{"compound": "MgLi₃", "space_group": "Pmm2", "method": "r²SCAN+rVV10", "volume [Å^3/atom]": 20.6}
{"compound": "Ir₃₁Ge", "space_group": "Pm3̄m", "system": "spin-unpolarized", "method": "DFT (r2SCAN)", "volume [Å^3/atom]": 14.2}
{"compound": "Sc24CrSe23S24", "space_group": "P1", "method": "DFT (r2SCAN)", "volume [Å^3/atom]": 21.2}
{"compound": "SnTi₇Sr₂₄O₄₀", "space_group": "I4̄m2", "method": "r²SCANh", "volume [Å^3/atom]": 15.2}
{"compound": "MnAgBr₄", "space_group": "P2₁/c", "method": "r²SCAN+rVV10", "volume [Å^3/atom]": 26.7}
{"compound": "Sr2Rh3Ge5", "space_group": "Ibam", "method": "DFT (r2SCAN)", "volume [Å^3/atom]": 18.9}
{"compound": "Th2Co2Tl", "space_group": "Cmmm", "method": "r²SCAN+rVV10", "volume [Å^3/atom]": 21.3}
{"compound": "AgZn2O(BO3)", "space_group": "P21/c", "method": "HSEsol", "volume [Å^3/atom]": 13.6}
{"compound": "AuMoTi₂", "space_group": "Fm3̄m", "method": "DFT (r2SCAN)", "volume [Å^3/atom]": 16.0}
{"compound": "RuSn₃Ag₈Te₄S₈", "space_group": "Fmm2", "method": "r²SCAN+rVV10", "volume [Å^3/atom]": 25.9}
{"compound": "MnCaTeO₆", "space_group": "P312", "method": "hybrid DFT (HSE06)", "volume [Å^3/atom]": 12.4}
{"compound": "AuCu3-type Ir₃U", "method": "DFT (r2SCAN)", "volume [Å^3/atom]": 16.4, "lab value": "volume 16.28 Å³/atom (diffraction)"}